First-principles data

Crystal  Symmetry  Case  experiment  Method  Remark  Result
ordered Sb2Se2Te0.5S0.5  P2/m  -1.5% biaxial strain in the (001) plane  -  vdW-DF2  -  volume 31.0 Å3/atom
La2TeSeS  P2/m  -  -  PET-OMat-S+D3(BJ) (machine-learned potential)  -  GH 13.87 GPa; modulus of elasticity (Hill average) 35.77 GPa; frequency of the highest optical mode at Γ in the computed cell 211.6 cm⁻¹; mixing energy relative to La2Te2S and La2Se2S in the R-3m structure 4.568 meV atom⁻¹; isotropic Poisson ratio (VRH) 0.289
ordered W0.375Mo0.625  P-4m2  -  -  EAM (force field)  -  bulk modulus K 298 GPa
ordered Zn0.5Hg0.5Se  Cm  -  -  r2SCAN  -  volume 25.9 Å3/atom
ZrN  P-62m  -  ZrN (Fm-3m): plasma energy = 8.07 eV (film, 295 K, Drude-Lorentz fit to published optical spectra), plasma energy = 7.66 eV (film, 295 K, Drude-Lorentz fit to published optical spectra), plasma energy = 8.07 eV (at room temperature, by spectroscopic ellipsometry, on an epitaxial film)  PBEsol  -  density of states N(E) averaged over approximately EF ± 0.2 eV 0.701 states/eV per atom; unscreened plasma energy averaged over polarisation directions 3.833 eV; in-plane Drude plasma frequency 3.246 eV; Drude plasma frequency for light polarized along c 4.796 eV; direction-averaged ρλ 11.76 10⁻¹⁶ Ω m²; resistivity–mean free path product in the basal plane 16.31 10⁻¹⁶ Ω m²
GaFeCo2  P4/mmm  -  -  HSE06  -  density of states N(E) averaged over approximately EF ± 0.4 eV 0.346 states/eV per atom; spin polarisation of the electronic states near the Fermi level -37.25 %; highest spin moment of any atom 3.200 μB
ordered Mg0.5Hg0.5BeTe2  P3m1  -  -  PBEsol  -  elastic modulus C13 29.17 GPa; elastic modulus C33 108.2 GPa; elastic modulus C44 9.29 GPa; isotropic Poisson ratio (VRH) 0.341; longitudinal wave speed cL in a polycrystal 3.447 km s⁻¹; polycrystalline transverse sound velocity 1.691 km s⁻¹
Ga2AuZr  P4/mmm  -  -  PET-OMAD-S (machine-learned potential)  -  elastic modulus C44 56.72 GPa; isotropic Poisson ratio (VRH) 0.329; longitudinal wave speed cL in a polycrystal 4.124 km s⁻¹; polycrystalline transverse sound velocity 2.081 km s⁻¹; θD^el 269.7 K
MgScIrSi  F-43m  -  -  PBEsol  -  hole eff. mass (directional harmonic avg.) 0.474 m₀; GH 47.33 GPa; modulus of elasticity (Hill average) 128.3 GPa; elastic modulus C11 172.6 GPa; elastic modulus C12 134.9 GPa
AuLa2Ge  Fm-3m  -  -  HISS+SOC  -  softest optical mode frequency at q = 0 (negative if unstable) 39.41 cm⁻¹
rutile SnO2  P42/mnm  -  electron mass = 0.3 m_e (density-of-states)  PBEsol  -  CBM effective mass 0.18 m₀
Al4CdN4Te  R3m  -  -  PBEsol  without LO-TO splitting  ω_max(Γ) 754 cm⁻¹